Calculated properties

We ran DFT-PBEsol on the (11-20) face of beryllium zinc sulfide BeZn2S3 in P3m1, #156 (3.7 Å film) and found that its electron affinity is 3.00 eV.

We ran DFT-PBEsol on the yttrium hafnium boride Y2HfB6 in R-3m, #166 and found that its bulk modulus is 200 GPa.

We ran PBE+D3(BJ) on a sheet of scandium chloride in R-3, #148 (1 layer) and found that its electron affinity is 4.29 eV.

When ordered Mg0.25Zn0.75SiN2 in P1, #1 is calculated with DFT-PBEsol, the hole mass (harmonic mean over directions) is 1.138 m_e and the energy of mixing from ZnSiN2 and MgSiN2 in the Pna21 structure is -1.063 meV/atom.

We ran DFT-PBE on a neutral sulfur vacancy (V_S) (site 4 of 4) in ordered W0.75Mo0.25STe in Pm, #6 (24-atom cell) (remark: doubtful) and found that its density of states within about 0.4 eV of the Fermi level is 0.351 states/eV per atom.

When an indium dopant on a cadmium site (In_Cd) (site 2 of 2) in magnesium cadmium zinc oxide MgCd2Zn3O6 in P3m1, #156 (1 in 6) is calculated with vdW-DF-C09, the calculated gap between filled and empty levels is 0.000 eV.

When the (11-20) face of wurtzite Si0.5Ge0.5 (9.9 Å film, hydrogen-capped) is calculated with DFT-r2SCAN, the electron affinity is 3.13 eV.

We ran PBE+D3(BJ) on a sheet of AsSbSeTe2 in R3m, #160 (1 layer) and found that its formation energy is -0.04 eV per atom.

We ran DFT-r2SCAN on the (101) face of calcium cobalt arsenide CaCo2As2 in I4/mmm, #139 (3.7 Å film) (remark: doubtful: it includes the strain energy of another functional's geometry) and found that its surface energy is 1.05 J/m².

When fcc rhodium is calculated with PET-OMAD-S (machine-learned potential), the volume is 13.5 Å³ per atom. In the lab, Rh (Fm-3m) shows a volume of 13.75 Å³/atom (diffraction).

When a neutral hafnium-on-zirconium antisite defect (Hf_Zr) (site 1 of 3) in ordered Hf0.25Zr0.75S0.25Se1.75 in P3m1, #156 (36-atom cell, from the pure elements) is calculated with PBE+D3(BJ), the formation energy is 0.02 eV.

We ran WC on the (11-20) face of ordered Mg0.2Cd0.8Se0.6Te0.4 in R3m, #160 (8.8 Å film) and found that its calculated band gap is 1.68 eV.

When the (001) face of hafnium vanadium selenide HfVSe4 in P2_1/c, #14 (6.0 Å film) is calculated with DFT-r2SCAN (remark: doubtful: it includes the strain energy of another functional's geometry), the surface energy is 0.56 J/m².

When the (001) face of monteponite (cadmium oxide) (9.4 Å film) is calculated with r²SCAN+D3(BJ), the ionization potential is 4.98 eV.

We ran PET-MAD-S 1.6 (machine-learned potential) on a neutral hafnium-on-niobium antisite defect (Hf_Nb) in hafnium niobium aluminum carbide HfNbAlC in P-3m1, #164 (32-atom cell, from the pure elements) and found that its formation energy is -0.53 eV.

We ran MACE-MPA-0+D3(BJ) (machine-learned potential) on Zn substituting for Ga (site 1 of 5) in Ga5AlP5As in Pm (1 in 10) and found that its substitution energy is 0.43 eV.

When the (110) face of L10 NiCu in P4/mmm, #123 (10.6 Å film) is calculated with DFT-PBE, the work function is 4.83 eV.

When a neutral Cu vacancy in RuCuAl4 in P4/mmm (24-atom cell, from the pure elements) is calculated with DFT-PBEsol, the formation energy is 1.19 eV.

We ran SevenNet-l3i5+D3(BJ) (machine-learned potential) on a neutral interstitial lithium atom (Li_i) in monoclinic zirconia (24-atom cell, Zr-rich) and found that its formation energy is 0.25 eV.

We ran DFT-PBE on L12 Fe3Pt in Pm-3m, #221 and found that its net magnetic moment is 2.15 μB per atom. In the lab, it shows a saturation moment per atom of 2.2 μB (Cu3Au (L1_2) type, ordered, extrapolated to 0 K, magnetization).

When WS2O in P4/mmm is calculated with DFT (LDA), the volume is 20.1 Å³ per atom.

We ran PBE+D3(BJ) on a sheet of ordered Bi2Te1.5S1.5 and found that its ionization potential is 5.55 eV.

We ran DFT-PBE on the (001) face of baddeleyite titanium dioxide (9.9 Å film) and found that its electron affinity is 4.87 eV. In experiments on TiO2 (rutile, P42/mnm), the electron affinity is 4 eV (single crystal, derived from Au barrier height, assuming effective mass 9 m0, Au Schottky barrier).

We ran MACE-MPA-0 (machine-learned potential) on the (101) face of bismuth oxyselenide in I4/mmm, #139 (7.4 Å film) and found that its surface energy is 0.35 J/m².